{"compound": "Ti3Ta3Al2", "space_group": "R32", "method": "DFT-r2SCAN", "lowest Γ-point phonon frequency excluding acoustic modes (imaginary reported as negative) [cm^-1]": 72.72}
{"compound": "zinc-blende BP", "system": "uniaxially strained by +1.5% along [111], zero transverse strain", "experiment": "BP (F-43m): smallest direct gap 4.25 eV (film, photo- and electroreflectance)", "method": "DFT-PBE", "calculated minimum direct energy gap [eV]": 3.187}
{"compound": "B3 AlP", "system": "(001) in-plane biaxial strain of -1.5%", "method": "GFN1-xTB (tight binding)", "cell volume per atom [Å³ per atom]": 21.2}
{"compound": "AlSb", "space_group": "F-43m", "experiment": "volume 28.86 Å³/atom (diffraction)", "method": "PET-OMAD-S (machine-learned potential)", "cell volume per atom [Å³ per atom]": 29.2}
{"compound": "wurtzite ZnO", "space_group": "P63mc", "system": "-1% uniaxial strain along [0001]", "method": "LDA+U", "E_strain [meV per atom]": 0.604}
{"compound": "Li2PdO2", "space_group": "Immm", "system": "-0.75% strain applied along the [010] axis", "method": "PBE0@PBE", "calculated minimum direct energy gap [eV]": 4.464}
{"compound": "B2 CoAl", "space_group": "Pm-3m", "system": "+2% uniaxial strain along [001], other dimensions held", "experiment": "unstrained CoAl (Pm-3m): band gap 0 eV (metallic, no gap)", "method": "optB86b-vdW", "calculated band gap Eg [eV]": 0.00}
{"compound": "NbC", "space_group": "P6_3/mmc", "system": "at the lattice parameters of NbN", "experiment": "unstrained NbC (Fm-3m): Poisson's ratio 0.22 (298 K); unstrained NbC (NaCl type, Fm-3m): Debye temperature 761 K (calorimetric)", "method": "DFT-PBEsol", "basal-plane ρλ [10⁻¹⁶ Ω m²]": 9.956, "out-of-plane (c-axis) ρλ product [10⁻¹⁶ Ω m²]": 5.135, "polycrystalline Poisson's ratio ν (Hill average)": 0.328, "longitudinal wave speed cL in a polycrystal [km s⁻¹]": 8.333, "transverse sound velocity vt of the polycrystalline aggregate [km s⁻¹]": 4.215, "Debye temperature from elastic wave velocities [K]": 643.8}
{"compound": "stishovite (SiO2)", "space_group": "P4_2/mnm", "experiment": "thermal conductivity 80 W/(m K) (single crystal, 295 K, time-domain thermoreflectance)", "method": "DFT-PBEsol", "lowest Γ-point phonon frequency excluding acoustic modes (imaginary reported as negative) [cm^-1]": 216.7, "mean κ_lat (T = 300 K) [W/(m K)]": 83.50, "in-plane (⊥ c) lattice thermal conductivity at 300 K [W/(m K)]": 65.29, "c-axis lattice thermal conductivity at 300 K [W/(m K)]": 119.9, "orientation-averaged phonon thermal conductivity at 300 K for isotopically pure material [W/(m K)]": 85.40}
{"compound": "2H-SiC", "space_group": "P63mc", "system": "+1.5% biaxial strain in the (0001) plane", "experiment": "unstrained SiC (3C, F-43m): smallest direct gap 6.0 eV (298 K)", "method": "DFT-PBEsol", "calculated minimum direct energy gap [eV]": 3.662}
{"compound": "CaMg2Bi2", "space_group": "P-3m1", "method": "DFT-PBEsol", "ΔHf [eV per atom]": -0.57}
{"compound": "Ti2CGa MAX phase", "method": "DFT-PBEsol", "DOS within ~0.2 eV of EF [states/eV per atom]": 0.332}